compound & space group & case & measured & method & remark & result \\
\hline
BiSb$_3$Se$_2$Te$_4$ & R3m & - & - & vdW-DF-cx & doubtful: it includes the strain energy of another functional's geometry & formation energy -0.23 eV/atom \\
YLu$_3$Zr$_2$P$_6$ & Amm2 & -1.5% isotropic strain within the (010) plane & - & PET-OMAD-S (machine-learned potential) & - & lowest optical phonon at the zone centre (negative if imaginary) 56.45 cm⁻¹ \\
Ca1 Li1 Rb1 Se2 & I$\bar{4}$m2, No. 119 & - & - & HSE06 & - & calculated band gap 3.45 eV \\
CdSbP & I2$_1$2$_1$2$_1$ & in the unit cell of CdAsP & - & HSEsol & - & calculated smallest direct gap 1.358 eV \\
LaYSe3 & Pnma & - & - & r²SCAN & doubtful: two programs disagree under PBEsol & mean electron effective mass 1.22 m_e \\
ordered Zr$_{0.5}$Ti$_{0.5}$Se$_3$ & Pm & - & - & LDA & - & calculated band gap 0.00 eV \\
Mg$_2$ZnAl & P6$_3$/mmc & - & - & r²SCAN & - & density of states within about 0.2 eV of the Fermi level 0.329 states/eV per atom \\
YGa2AlN4 & Pm & - & - & r²SCAN & - & volume 12.7 Å³/atom \\
yttrium indium oxide & Pnma & pressurized to 1.5 GPa & YInO3 (P63cm) at ambient pressure: band gap = 3.8 eV (powder, diffuse reflectance edge) & HSE06 & - & calculated band gap 4.37 eV \\
ordered Sr$_{0.75}$Ca$_{0.25}$S & Pm$\bar{3}$m & - & - & rSCAN & - & mean electron effective mass 0.42 m_e \\
Zn2HgPI3 & Pm & on the lattice of Zn2HgAsI3 & - & GGA-PBEsol & - & lowest optical phonon at the zone centre (negative if imaginary) 26.91 cm⁻¹ \\
PdGaIn$_4$ & P4/mmm & - & - & rSCAN & doubtful & density of states within about 0.2 eV of the Fermi level 0.297 states/eV per atom \\
CdNbAu2 & P4/mmm & - & - & BEEF-vdW & - & elastic constant C13 92.52 GPa; elastic constant C33 137.4 GPa; elastic constant C44 47.30 GPa; Poisson's ratio (Hill average) 0.349; longitudinal speed of sound in a polycrystal 3.470 km/s; transverse speed of sound in a polycrystal 1.671 km/s \\
CrAu$_3$ & Pm$\bar{3}$m & - & - & WC & - & net magnetic moment 1.13 μB/atom \\
Cu3AuSn4Sb4 & P-43m & - & - & GGA-PBEsol & - & volume 23.3 Å³/atom \\
RhNi$_4$Al$_5$ & P4/mmm & - & - & GGA-PBEsol & without LO-TO splitting & highest zone-center phonon frequency 389 cm-1 \\
Cs$_2$Cu$_2$Cl$_2$IBr & Amm2 & under uniaxial strain of +1.5% in the [001] direction & - & HSE06 & - & volume 33.3 Å³/atom \\
AlNbO4 & P2/c & +1% biaxial strain in the (100) plane & - & r²SCAN & - & calculated band gap 3.62 eV \\
NbWSSe$_3$ & P3m1 & +1.6% isotropic strain within the (0001) plane & - & r2SCAN+D3(BJ) & - & lattice constant a 3.401 Å; lattice constant c 12.69 Å; density 7.132 g/cm³; mean distance to the nearest neighbour 2.532 Å; shortest distance from Nb to its first shell of neighbours 2.471 Å; longest distance from Nb to its first shell of neighbours 2.601 Å \\
NbNi$_3$Al$_4$ & Pm & - & - & MACE-MPA-0 (machine-learned potential) & - & volume 13.6 Å³/atom \\
LaGa$_2$AlSb$_4$ & C2/m & in the unit cell of InGa$_2$AlSb$_4$ & - & LDA & - & density of states within about 0.2 eV of the Fermi level 0.495 states/eV per atom \\
CsNbS$_2$ & P$\bar{6}$m2 & - & - & GGA-PBEsol & - & formation energy -1.21 eV/atom \\
RhAlCl6 & C2 & - & - & r2SCAN+D3(BJ) & - & formation energy -1.39 eV/atom \\
In4Bi2SbSe & I-42m & - & - & SevenNet-0 (machine-learned potential) & - & volume 37.6 Å³/atom \\
HgAl2 & Fm-3m & on the lattice of AuAl2 & - & HSE06 & - & density of states within about 0.2 eV of the Fermi level 0.196 states/eV per atom; mean Fermi velocity 9.870 10⁵ m/s \\
ZrNi$_2$Sn & Fm$\bar{3}$m & - & - & optB86b-vdW & - & density of states within about 0.2 eV of the Fermi level 0.583 states/eV per atom; mean Fermi velocity 3.694 10⁵ m/s \\
CaPtMnSi$_2$ & I$\bar{4}$m2 & - & - & optB88-vdW & - & density of states within about 0.2 eV of the Fermi level 0.735 states/eV per atom; spin polarisation near the Fermi level -49.92 %; largest spin moment on one atom 1.342 μB \\
InGaAl2P4 & P-42m & +1.6% uniaxial strain along [001] & - & GFN1-xTB (tight binding) & - & lowest optical phonon at the zone centre (negative if imaginary) 71.42 cm⁻¹ \\
YZr$_2$N$_3$ & I4/mmm & -1% isotropic strain within the (001) plane & - & r²SCAN & - & volume 12.6 Å³/atom \\
GeSO & Cm & - & - & LDA & doubtful: it includes the strain energy of another functional's geometry & formation energy -1.02 eV/atom \\
barium gallate & P6$_3$22 & - & - & GGA-PBEsol & - & formation energy -2.25 eV/atom \\
Re3S3Se2Te & P3m1 & - & - & rVV10 & - & formation energy -0.13 eV/atom \\